compound; symmetry; case; method; result; experimental value
Al4PAs2Sb; P3m1; -; r²SCAN; "unit cell dimension a 4.054 Å; lattice parameter c 13.38 Å"; -
AlPb; C2/m; -; GGA-PBEsol; "unit cell dimension a 11.20 Å; b 3.333 Å; lattice parameter c 5.437 Å; ρ 8.154 g/cc; average distance from each atom to its closest neighbor 2.978 Å; β (conventional cell) 110.0 deg"; -
ZrGeTe4; Cmc2_1; -; PBE+D3(BJ); "unit cell dimension a 3.973 Å; b 15.66 Å; lattice parameter c 10.93 Å; ρ 6.588 g/cc; average distance from each atom to its closest neighbor 2.744 Å; average interlayer spacing 7.829 Å"; a = 3.979, b = 15.93, c = 10.996 Å (150 K, diffraction, on the paper's own axes)
GaAlPAs; P3m1; In_Ga (next to 3 As and 1 P), 1 in 8; r²SCAN; "unit cell dimension a 3.947 Å; lattice parameter c 12.98 Å; mean distance between the dopant and its 4 nearest neighbours 2.545 Å; relative variation of the volume per atom 1.488 %"; -
SiGe; Cc; Ga_Si (next to 1 Ge and 3 Si), 1 in 16; GGA-PBEsol; "unit cell dimension a 7.875 Å; b 15.76 Å; lattice parameter c 6.816 Å; relative variation of the volume per atom 0.571 %"; -
Mo4S3Se3Te2; Pm; -; r2SCAN+D3(BJ); "unit cell dimension a 5.724 Å; b 3.305 Å; lattice parameter c 13.00 Å"; -
Mg11InZn8O20; R-3m; -; GGA-PBE; "unit cell dimension a 6.138 Å; lattice parameter c 37.49 Å"; -
CaHfTe3; Pnma; -; GGA-PBEsol; "unit cell dimension a 7.792 Å; b 10.63 Å; lattice parameter c 7.162 Å; ρ 6.735 g/cc; average distance from each atom to its closest neighbor 2.903 Å; Hf–neighbour distance averaged over the 6 closest atoms 2.857 Å"; -
Na6MgO4; P63mc; F substituting for O (6-fold site), 1 in 16; GGA-PBE; "unit cell dimension a 7.760 Å; lattice parameter c 5.941 Å; ⟨dNN⟩ at the dopant site 2.062 Å; relative variation of the volume per atom 2.534 %"; -
B20 CoSi; -; Mn_Co, 1 in 16; GGA-PBEsol; "unit cell dimension a 4.394 Å; mean distance between the dopant and its 13 nearest neighbours 2.520 Å; relative variation of the volume per atom 0.509 %"; -
WMoSeTe3; Pm; -; rev-vdW-DF2; "unit cell dimension a 6.014 Å; b 3.476 Å; lattice parameter c 13.95 Å; ρ 8.447 g/cc; average distance from each atom to its closest neighbor 2.640 Å; β (conventional cell) 90.01 deg"; -
Li3In; Fm-3m; -; GGA-PBE; "unit cell dimension a 6.643 Å; ρ 3.074 g/cc; average distance from each atom to its closest neighbor 2.876 Å; smallest interatomic separation 2.876 Å"; -
Ta2Si3C5; R3m; Ga_Si (site 3 of 3), 11.1% Ga; GGA-PBEsol; "unit cell dimension a 3.193 Å; lattice parameter c 40.58 Å; mean distance between the dopant and its 4 nearest neighbours 2.057 Å; relative variation of the volume per atom 1.121 %"; -
Ga3AlO6; Cm; -; GGA-PBEsol; "unit cell dimension a 12.20 Å; b 3.025 Å; lattice parameter c 5.768 Å; β (conventional cell) 103.6 deg"; -
face-centered cubic Pt; -; Au_Pt, 1 in 27; GGA-PBEsol; "unit cell dimension a 3.922 Å; mean distance between the dopant and its 12 nearest neighbours 2.782 Å; relative variation of the volume per atom 0.438 %"; -
As; -; 2D form; GGA-PBE; "unit cell dimension a 3.715 Å; b 4.642 Å; geometric thickness (center to center of the outermost atoms) 2.407 Å"; -
CdHg3Te4; Pmm2; -; r²SCAN; "unit cell dimension a 4.646 Å; b 18.59 Å; lattice parameter c 6.566 Å"; -
GaAl2N3; P-3m1; O_N (site 4 of 4), 1 in 24; GGA-PBE; "unit cell dimension a 2.933 Å; lattice parameter c 14.42 Å; mean distance between the dopant and its 6 nearest neighbours 2.161 Å; relative variation of the volume per atom 1.006 %"; -
Sb4Se3Te3; P1; -; r2SCAN+D3(BJ); "unit cell dimension a 4.155 Å; b 7.191 Å; lattice parameter c 10.39 Å"; -
Sn2SH2; C2/m; -; rev-vdW-DF2; "unit cell dimension a 9.087 Å; b 7.503 Å; lattice parameter c 5.548 Å"; -
TaNb5N6; P-62m; -; r²SCAN; "unit cell dimension a 5.138 Å; lattice parameter c 5.592 Å; ρ 9.474 g/cc; average distance from each atom to its closest neighbor 2.203 Å; Nb–neighbour distance averaged over the 6 closest atoms 2.214 Å"; -
Zr8C3N5; Cm; -; GGA-PBEsol; "unit cell dimension a 10.79 Å; b 3.251 Å; lattice parameter c 11.26 Å; β (conventional cell) 100.0 deg"; -
InAlN2; P3m1; Sn_Al, under +1.6% of biaxial strain in the (0001) plane (on the ordered crystal's own axes), 1 in 9; GGA-PBEsol; "unit cell dimension a 3.360 Å; lattice parameter c 5.466 Å; mean distance between the dopant and its 4 nearest neighbours 2.145 Å; relative variation of the volume per atom 1.284 %"; -
GaAl5P6; C222; Se substituting for P (next to 4 Al), 1 in 12; GGA-PBE; "unit cell dimension a 5.526 Å; b 16.45 Å; lattice parameter c 5.545 Å; mean distance between the dopant and its 4 nearest neighbours 2.544 Å; relative variation of the volume per atom 0.655 %"; -